Simulation summary

As measured, bulk Ru2SrO6 (P-31m) has a band gap of 0.4 eV (single crystal, 10 K, Ru L3 RIXS). A (11-20) slab of Ru2SrO6 (P-31m) (10.5 Å thick film) was studied in DFT-r2SCAN (remark: doubtful: the gap is so narrow that the bands may be crossed or inverted), where its calculated band-gap energy equals 0.0 eV.
A gold dopant on a copper site (Au(Cu)) in stannite SnHgCu2Se4 (I-42m) (1/8 substitution) was studied in DFT-HSE06, where its substitutional energy equals 0.9 eV.
Within DFT-PBEsol, Ga6InAl5O18 (P1) is found to have an atomic volume of 13 A^3/atom.
Experimentally, Ni4Mo (I4/m) has a volume of 11.66 Å³/atom (diffraction). Within DFT-r2SCAN, D1a Ni4Mo is found to have an atomic volume of 11 A^3/atom.
Co3GaAl2 (P4/mmm) was studied in r2SCAN+rVV10, where its density of states N(E) averaged over approximately EF ± 0.4 eV equals 0.500 states/eV per atom.
Within DFT-HSE06, AgTi7C8 (P4/mmm) (distant pair) (remark: doubtful: it includes the strain energy of another functional's geometry) is found to have a pairwise interaction energy ΔE_int (positive = repulsive) of -0.318 eV.
CoBaP2O7 (P-1) was studied in r2SCAN+rVV10, where its largest atomic spin magnetic moment equals 2.632 μB.
Within rigid-ion Morse (force field), SrMg2O3 (Immm) is found to have an atomic volume of 12 A^3/atom.
Within DFT-r2SCAN, In3GaAl2N3AsP2 (P1) is found to have a density of states N(E) averaged over approximately EF ± 0.4 eV of 0.147 states/eV per atom and a mixing energy relative to Ga4Al2N3AsP2 and In4Al2N3AsP2 in the R3 structure of -22.19 meV per atom.
Within DFT-HSE06, the (100) surface of YZrAs (I4/mmm) (8.1 Å film) is found to have a calculated band-gap energy of 0.0 eV.
A (100) slab of AlGa2N2P (Imm2) (5.1 Å thick film) was studied in DFT-HSE06, where its calculated direct gap Eg,dir equals 2.464 eV.
Within HSEsol, a neutral Li interstitial in Sc2FeS4 (I41/amd) (28-atom cell) is found to have a net spin magnetisation per cell of 15 μB and a largest atomic spin magnetic moment of 3.438 μB.
Ni2PdTiGe2 (P4mm) was studied in r2SCAN-L, where its density of states N(E) averaged over approximately EF ± 0.4 eV equals 0.816 states/eV per atom, its spin polarisation near the Fermi level equals -10.15 % and its largest atomic spin magnetic moment equals 0.303 μB.
A (001) slab of TaHfGe (P4/nmm) (7.4 Å thick film) was studied in DFT-HSE06, where its calculated band-gap energy equals 0.0 eV.
GaAgCa2Se4 (I-42m) was studied in DFT-PBEsol, where its conduction-band effective mass equals 0.20 m_e.
A tin dopant on a vanadium site (Sn(V)) in VLiRb2S4 (Fddd) (1/4 substitution) was studied in DFT-r2SCAN (remark: doubtful), where its net spin magnetisation per cell equals 0.344 μB and its largest atomic spin magnetic moment equals 0.149 μB.
An erbium dopant on a hafnium site (Er(Hf)) in t-HfO2 (1/8 substitution) was studied in DFT-PBEsol, where its substitutional energy equals 2.3 eV.
Within DFT (LDA), a neutral Pt-on-Ge antisite (site 1 of 4) in Pt4Ni4Ge5Si3 (Cm) (32-atom cell) is found to have a density of states N(E) averaged over approximately EF ± 0.4 eV of 0.354 states/eV per atom.
An antimony dopant on a cobalt site (Sb(Co)) in L12 Co3Ta (1/24 substitution) was studied in DFT-HSE06, where its density of states N(E) averaged over approximately EF ± 0.4 eV equals 0.374 states/eV per atom.
A (001) slab of Cu3Ag2Co2 (C2/m) (11.8 Å thick film) was studied in optPBE-vdW, where its net magnetization equals 0.5 μ_B/atom.
Within PET-OMat-S (machine-learned potential), a (100) slab of Ni2RuW (I-4m2) (3.7 Å thick film) is found to have a surface energy per unit area of 2.7 J m-2.
RhSrKH6 (F-43m) was studied in DFT-PBEsol, where its bulk elastic modulus equals 36 GPa.
Within PET-OMat-S (machine-learned potential), a (110) slab of Pd2ZrSc3 (P4/mmm) (9.3 Å thick film) is found to have a surface energy per unit area of 1.1 J m-2.
Within DFT-r2SCAN, Al substituting for Pt in ZrMnPt2 (I4/mmm) (1 in 16) is found to have a density of states N(E) averaged over approximately EF ± 0.4 eV of 0.589 states/eV per atom, a spin polarisation near the Fermi level of -34.36 %, a net spin magnetisation per cell of 32.44 μB and a largest atomic spin magnetic moment of 4.062 μB.
Within DFT-r2SCAN, a neutral carbon self-interstitial (C(i)) in Al2V5C3 (R-3m) (supercell size: 40 atoms) is found to have a displacement d_max of the most displaced host atom of 0.202 Å.
A (100) slab of AgW (Cmme) (9.4 Å thick film) was studied in v2-sregTM, where its calculated band-gap energy equals 0.0 eV.
Within DFT-r2SCAN, La3P2 (R-3m) is found to have a cell length a of 4.219 Å and a lattice parameter c of 31.76 Å.
Within DFT-r2SCAN, MoW2Nb2 (Fmm2) is found to have an atomic volume of 17 A^3/atom.
Zn substituting for Al (next to 3 P and 1 Sb) in Ga3AlP3Sb (P3m1) (1 in 6) was studied in DFT-HSE06, where its calculated widest gap in the density of states around EF equals 0.347 eV and its calculated energy gap between occupied and unoccupied states equals 0.000 eV.
Neutral hydrogen at an interstitial site (H(i)) in AlMo4Nb5 (P4/mmm) (vs. pure elements, 40 atoms/cell) was studied in DFT-r2SCAN, where its formation enthalpy equals -0.1 eV.
A neutral iron vacancy defect (Vac(Fe)) (site 2 of 3) in Fe4TaHf (P-3m1) (vs. pure elements, 36 atoms/cell) was studied in DFT-PBEsol, where its formation enthalpy equals 2.5 eV.
The (110) surface of Sc6N5 (C2/m) (4.5 Å film) was studied in DFT-r2SCAN, where its density of states N(E) averaged over approximately EF ± 0.2 eV equals 0.683 states/eV per atom.